Simulation summary

Zn6TeS5 (P31m) was studied in Stillinger-Weber (force field), where its bulk modulus equals 76 GPa.

Within r²SCAN, Ru4Ni5 (I4/mmm) (keeping the Ru4Ir5 lattice) is found to have a bulk modulus of 84 GPa.

V5ReFe4 (P4/mmm) was studied in rVV10, where its bulk modulus equals 216 GPa.

ZrW2VSi4 (C2/m) was studied in PET-OMat-S (machine-learned potential), where its bulk modulus equals 168 GPa.

CsIBr6 (C2/m) was studied in GGA-PBEsol, where its bulk modulus equals 9 GPa.

chalcopyrite zinc germanium arsenide (I-42d) (at 0.5 GPa) was studied in GGA-PBEsol, where its bulk modulus equals 71 GPa.

Within r²SCAN, ZrAu3S4 (P-43m) is found to have a bulk modulus of 28 GPa.

Within rVV10, HfZrTaSe6 (Cm) is found to have a bulk modulus of 38 GPa.

Mo3Ru4Co (Cmm2) was studied in GGA-PBEsol, where its bulk modulus equals 298 GPa.

ScMnFe2C (P4/mmm) was studied in GGA-PBEsol (remark: doubtful), where its bulk modulus equals 193 GPa.

Within HSE, BaZn2 (Imma) is found to have a bulk modulus of 27 GPa.

Within PET-OMat-S (machine-learned potential), Mn2Fe2PtNi3 (I4mm) is found to have a bulk modulus of 138 GPa.

Within PET-OMat-S (machine-learned potential), LaCu2Ga (R-3m) is found to have a bulk modulus of 74 GPa.

Within BEEF-vdW, ZrSnS2Te2 (P-3m1) is found to have a bulk modulus of 18 GPa.

NiAu2 (C2/m) was studied in GGA-PBEsol, where its bulk modulus equals 185 GPa.

Within SevenNet-0+D3(BJ) (machine-learned potential), Ca3Ga2O6 (R-3c) is found to have a bulk modulus of 68 GPa.

Co3FeNi2 (P3m1) was studied in MACE-MPA-0 (machine-learned potential), where its bulk modulus equals 172 GPa.

RuF2Cl2 (Cmmm) (on the lattice of RuF2Br2) was studied in rVV10, where its bulk modulus equals 10 GPa.

Within SevenNet-0 (machine-learned potential), AgZn2GaO4 (Aem2) is found to have a bulk modulus of 114 GPa.

Be2Sn2P3Sb (C2) (keeping the Be2Sn2P3As lattice) was studied in PET-OMAD-S (machine-learned potential), where its bulk modulus equals 86 GPa.

MoNi7 (P-6m2) was studied in GGA-PBEsol, where its bulk modulus equals 245 GPa.

CdGeCl6 (R-3) (keeping the CdSnCl6 lattice) was studied in r²SCAN, where its bulk modulus equals 18 GPa.

Within GGA-PBEsol, Ag2Se (Cmcm) is found to have a bulk modulus of 28 GPa.

Within HSE, BeCaO2 (I-42d) is found to have a bulk modulus of 136 GPa.

Within r²SCAN, Cs2NaP (P6_3/mmc) is found to have a bulk modulus of 10 GPa.

Within r²SCAN, K3SF (Pm-3m) is found to have a bulk modulus of 28 GPa.

CaAgTeF (P4/nmm) was studied in GGA-PBEsol, where its bulk modulus equals 60 GPa.

Within MACE-MPA-0 (machine-learned potential), In3B2SbAs4 (Imm2) is found to have a bulk modulus of 60 GPa.

Experimentally, Ca2SnO4 (orthorhombic Pb2PtO4-type, Pbam) has a bulk modulus of 125 GPa (300 K, high-pressure synchrotron powder XRD). Ca2SnO4 (calcium orthostannate) (I4/mmm) (at 16 GPa) was studied in r²SCAN (remark: doubtful: two programs disagree under PBEsol), where its bulk modulus equals 204 GPa.

ordered Cd0.6Zn0.4S (I-4m2) was studied in GGA-PBEsol, where its bulk modulus equals 68 GPa.

Ca2ZnSn (Fm-3m) was studied in AM05, where its bulk modulus equals 38 GPa.

Within r²SCAN, Al6N4PAs (P3m1) is found to have a bulk modulus of 138 GPa.